Simulation summary

formula, symmetry, system, functional, remark, result, measured
Hf5Mg, "P-62m, no. 189", -, r²SCAN, -, density 11.54 g/cm³; average nearest-neighbor distance 3.115 Å; unit-cell edge length a 5.485 Å; c-axis length 5.062 Å; average nearest-neighbor distance at the 12-coordinate Hf site 3.146 Å, -
NiMnBaAs2, "I-4m2, no. 119", spins up-up-down, BEEF-vdW, doubtful, ΔE vs. the calculation with initially parallel spins 20.93 meV per Mn atom, -
osmium hexafluoride (OsF6), "R-3, no. 148", -, r²SCAN+D3(BJ), -, average volume per atom 13.6 Å³ per atom, OsF6 (Pnma): volume 14.16 Å³/atom (diffraction)
GaCuAgY, "F-43m, no. 216", -, PET-OMat-S (machine-learned potential), -, polycrystalline P-wave velocity 3.597 km/s; polycrystalline transverse sound velocity 1.196 km/s; θ_D from the mean sound velocity 153.6 K, -
manganese trichloride (MnCl3), "R-3, no. 148", -, HSE, -, maximum site-projected spin moment 3.907 μB, -
CdHgMgS3, "P3m1, no. 156", -, GGA-PBEsol, -, stiffness matrix element C13 42.33 GPa; stiffness matrix element C33 92.28 GPa; stiffness matrix element C44 14.35 GPa; ν (Hill average) 0.371; polycrystalline P-wave velocity 4.075 km/s; polycrystalline transverse sound velocity 1.846 km/s, -
Bi2Au3KRb2, "R-3m, no. 166", -, r²SCAN, -, ΔH_f -0.43 eV atom⁻¹, -
Sn3U, "P4/mmm, no. 123", "+4.5% biaxial strain in the (110) plane, other dimensions held", GGA-PBEsol, -, average nearest-neighbor distance 3.224 Å; shortest Sn–neighbor distance in the first coordination shell 3.224 Å; longest Sn bond length in the first coordination shell 3.369 Å, -